DFT results

We ran GGA-PBE on Cs₄NaI₃ (Pm3̄m, no. 221) and found that its volume is 64.4 Å3/atom.

When KNaMgTe₂ (C2/m, no. 12) is calculated with GGA-PBE, the volume is 35.4 Å3/atom.

We ran r²SCAN on CuInF6 (Pnn2) and found that its volume is 13.0 Å3/atom.

We ran r²SCAN on Co₃Rh₄In (Im3̄m, no. 229) and found that its volume is 14.0 Å3/atom.

When KAg₃Bi₂O₆ (C2, no. 5) is calculated with r²SCAN, the volume is 17.9 Å3/atom.

We ran r2SCAN+D4 on AsTeCl (P3m1) and found that its volume is 27.0 Å3/atom.

We ran LAK on Li₄SrP₂ (R3̄m, no. 166) and found that its volume is 17.8 Å3/atom.

When RbNa2Zn3As3 (P63/mcm) is calculated with r²SCAN, the volume is 24.5 Å3/atom.

We ran r²SCAN on Ti₆PdSb (Fm3̄m, no. 225) and found that its volume is 16.9 Å3/atom.

When Be₂Al (P6₃/mmc, no. 194) is calculated with r²SCAN, the volume is 10.3 Å3/atom.

As measured, TiO2 (Pbca) has a volume of 10.72 Å³/atom (diffraction). When brookite titanium(IV) oxide (Pbca, no. 61) is calculated with r²SCAN, the volume is 10.7 Å3/atom.

We ran r²SCAN on Ag5Bi3O12 (R-3) and found that its volume is 13.5 Å3/atom.

We ran r²SCAN on RbSrAlF₆ (F4̄3m, no. 216) and found that its volume is 14.0 Å3/atom.

When W₃AsTe₅ (C2/m, no. 12) is calculated with r2SCAN+rVV10, the volume is 24.7 Å3/atom.

We ran GGA-PBE on LiSr2TlGe2 (Pmc21) and found that its volume is 26.5 Å3/atom.

We ran HSE on Ba₂TiTeO₆ (P4mm, no. 99) and found that its volume is 14.8 Å3/atom.

We ran r²SCAN on BaP2O3N2 (Pmn21) and found that its volume is 14.7 Å3/atom.

We ran r²SCAN on Sr₅AuBi₃ (P6₃/mcm, no. 193) and found that its volume is 35.2 Å3/atom.

We ran GGA-PBE on YPd2In (Fm-3m) and found that its volume is 19.7 Å3/atom.

When Hf₂BTe (P6₃/mmc, no. 194) is calculated with r2SCAN+rVV10, the volume is 18.5 Å3/atom.

We ran r²SCAN on KAuBr₄ (P2₁/c, no. 14) and found that its volume is 33.0 Å3/atom.

When Si3P2S6 (I-43m) is calculated with r2SCANh, the volume is 23.1 Å3/atom.

When SrLu₂ZrO₆ (R3, no. 146) is calculated with r²SCAN, the volume is 14.0 Å3/atom.

We ran r²SCAN on Ag₂MgF₈ (C2/m, no. 12) and found that its volume is 13.1 Å3/atom.